formula & symmetry & system & functional & remark & result & expt. \\
\hline
La2RhPtZn4 & Amm2 & neutral La vacancy (V_La) (17-fold site), 32-atom cell, chemical potentials of the pure elements & DFT (r2SCAN) & - & defect formation energy 3.56 eV & - \\
In2Ga2P3Sb & P1 & neutral P vacancy (next to 2 Ga and 2 In), 32-atom cell & DFT (r2SCAN) & - & calculated gap between filled and empty levels 0.000 eV & - \\
MoRhPt & I4mm & - & BEEF-vdW & - & calculated band gap 0.00 eV & - \\
NiAgCu2 (11-20) surface & R3m & slab thickness = 5.3 Å & DFT-PBEsol & - & density of states within about 0.2 eV of the Fermi level 0.781 states/eV per atom; largest spin moment on one atom 0.474 μB & - \\
Sr3Au2Al7 & C2/m & Hg substituting for Al (7-fold site), 1 in 21 & DFT (r2SCAN) & - & lattice constant a 10.09 Å; lattice constant b 5.779 Å; lattice constant c 9.616 Å; mean distance from the doped site to its 7 nearest neighbours 2.941 Å; change in volume per atom 0.637 % & - \\
Mg3N2 & Ia-3 & - & hybrid DFT (HSE06) & - & energy of formation -0.78 eV per atom & formation enthalpy = -461 kJ/mol (cubic) \\
chromium(II) bromide (001) surface & P4_2/mnm & slab thickness = 3.7 Å & HISS & - & ionization potential 7.40 eV & - \\
Ta2VO6 & P4_2/mnm & P replacing O (P_O) (site 2 of 2), 1-in-24 replacement & DFT-PBEsol & not the ground state & substitution energy 6.23 eV & - \\
fergusonite gadolinium niobate & - & Re replacing Nb (Re_Nb), x_Re = 12.5% & hybrid DFT (HSE06) & doubtful & calculated widest gap near the Fermi level 2.466 eV & undoped GdNbO4 (monoclinic fergusonite, C2/c): band gap = 4.93 eV (powder, UV-vis diffuse reflectance) \\
Sr2CaCu2 & P4/mbm & neutral Ca vacancy (V_Ca), 30-atom cell, chemical potentials of the pure elements & DFT-PBEsol & - & defect formation energy 0.83 eV & - \\
CaZn3Ge2 & C2/m & (100) surface, 7.2 Å film & DFT (r2SCAN) & - & mean distance to the nearest neighbour 2.561 Å; distance between the film's outermost nuclei 4.900 Å; shortest distance between two atoms 2.381 Å & - \\
La2Zn7Ag & Amm2 & - & PET-OMat-S (machine-learned potential) & - & volume 20.4 Å³ per atom & - \\
Pb5Se2Te3 (100) surface & Immm & slab thickness = 4.4 Å & WC & doubtful: the cells may differ in a second way, such as a distortion that only some of them made, so their differences needn't come from the stated change & electron affinity 3.46 eV & - \\
CaAgF3 (11-20) surface & R3c & slab thickness = 5.9 Å & HISS & doubtful: it includes the strain energy of another functional's geometry & surface energy 0.38 J/m² & - \\
Pt3In8Ga (111) surface & Pm-3m & slab thickness = 11.1 Å & r²SCAN+SOC & doubtful: it includes the strain energy of another functional's geometry & surface energy 0.79 J/m² & - \\
LiLaAg2P2 & - & (10-10) film, about 15 Å thick (on the ordered crystal's own axes), with Cu for the outermost Ag & DFT-PBEsol & doubtful: the gap is so narrow that the bands may be crossed or inverted & calculated band gap 0.11 eV & - \\